According to GGA-PBE, Ca2N [R-3m] has an atomic volume of 24 Å³ per atom. Experiment gives it a volume of 24.02 Å³/atom (298 K, diffraction).
According to GGA-PBE, AuCuSn2 [P-3m1] has an atomic volume of 21 Å³ per atom.
According to PET-OMat-S (machine-learned potential), Ti2RhCu [P4mm] has an atomic volume of 15 Å³ per atom.
At the r²SCAN level, Cu2 Ru1 [No. 139] shows an atomic volume of 12 Å³ per atom.
According to PET-MAD-S 1.6 (machine-learned potential), As1 Ca1 Rb1 [No. 129] has an atomic volume of 35 Å³ per atom.
At the PET-OMAD-S (machine-learned potential) level, cubic TiC shows an atomic volume of 10 Å³ per atom. Experiment gives it a volume of 10.13 Å³/atom (diffraction).
At the LDA level, gamma-TiAl (at 5 GPa) shows an atomic volume of 15 Å³ per atom.
At the PBE+rVV10L level, In1 Na1 Se2 [No. 166] (+1.2% biaxial strain in the (0001) plane) shows an atomic volume of 25 Å³ per atom. Measurements on unstrained In1 Na1 Se2 (R-3m) find a volume of 23.79 Å³/atom (diffraction).
At the PET-OMAD-S (machine-learned potential) level, hcp Hf shows an atomic volume of 22 Å³ per atom. In experiments on it, the volume is 22.38 Å³/atom (diffraction).
According to GGA-PBE, damiaoite (PtIn2) has an atomic volume of 23 Å³ per atom. In the lab, it shows a volume of 21.37 Å³/atom (diffraction).
According to PET-OMAD-S (machine-learned potential), rocksalt CsCl has an atomic volume of 41 Å³ per atom. As measured, it has a volume of 43.24 Å³/atom (diffraction).
According to LDA, Mo1 N3 W2 [No. 187] has an atomic volume of 10 Å³ per atom.
At the GGA-PBEsol level, L12 Ni3Ge [Pm-3m] (+1.6% uniaxial strain along [111]) shows an atomic volume of 11 Å³ per atom.
At the Stillinger-Weber (force field) level, ordered HgS0.5Se0.5 [No. 156] shows an atomic volume of 27 Å³ per atom.
At the GGA-PBEsol level, Ir2RhPt [I4/mmm] shows an atomic volume of 14 Å³ per atom.
At the GGA-PBEsol level, 3C-GaP (at 1 GPa) shows an atomic volume of 20 Å³ per atom. In the lab, GaP (F-43m) at ambient pressure shows a volume of 20.24 Å³/atom (diffraction).
According to GGA-PBEsol, C1 N2 Nb2 W1 [No. 156] has an atomic volume of 11 Å³ per atom.
According to GGA-PBEsol, B1 YSb has an atomic volume of 29 Å³ per atom. Experiment gives YSb (Fm-3m) a volume of 29.28 Å³/atom (diffraction).
At the GGA-PBE level, Al3 Pt2 [No. 164] (+0.5% uniaxial strain along [0001]) shows an atomic volume of 16 Å³ per atom.
At the GGA-PBE level, As3 B4 N1 [No. 215] shows an atomic volume of 12 Å³ per atom.
At the GGA-PBEsol level, fcc Cu (-1.5% biaxial strain in the (001) plane) shows an atomic volume of 11 Å³ per atom. Measurements on unstrained Cu (Fm-3m) find a volume of 11.81 Å³/atom (diffraction).
According to PET-OMAD-S (machine-learned potential), rocksalt LaSe has an atomic volume of 27 Å³ per atom. When it is measured, the volume is 27.82 Å³/atom (diffraction).
At the PET-MAD-S 1.6 (machine-learned potential) level, α-LiGaO2 [R-3m] shows an atomic volume of 9 Å³ per atom. Measurements on LiGaO2 (Pna21) find a volume of 10.75 Å³/atom (diffraction).
At the GGA-PBE level, half-Heusler TiNiSn [F-43m] shows an atomic volume of 18 Å³ per atom. In experiments on it, the volume is 17.44 Å³/atom (diffraction).
At the GGA-PBEsol level, L12 TaCo3 [Pm-3m] shows an atomic volume of 12 Å³ per atom. When it is measured, the volume is 12.36 Å³/atom (diffraction).
According to GGA-PBEsol, ordered Ta0.5Nb0.5C [No. 123] has an atomic volume of 11 Å³ per atom.
According to rSCAN, antifluorite Rb2S has an atomic volume of 39 Å³ per atom. As measured, Rb2S (Fm-3m) has a volume of 37.31 Å³/atom (diffraction).
At the GGA-PBEsol level, InGaP2 [P3m1] (+1.2% uniaxial strain along [0001]) shows an atomic volume of 23 Å³ per atom.
According to PBE+D4, wurtzite AlN [No. 186] has an atomic volume of 10 Å³ per atom. In experiments on it, the volume is 10.43 Å³/atom (diffraction).
At the rev-vdW-DF2 level, graphite (C) [P63/mmc] (+1.2% biaxial strain in the (0001) plane) shows an atomic volume of 9 Å³ per atom. In experiments on unstrained C (P63/mmc), the volume is 8.82 Å³/atom (diffraction).
At the BKS (force field) level, α-quartz SiO2 shows an atomic volume of 13 Å³ per atom. Measurements on it find a volume of 12.56 Å³/atom (298 K, diffraction).
According to GGA-PBEsol, O1 S3 Sr4 [No. 221] has an atomic volume of 25 Å³ per atom.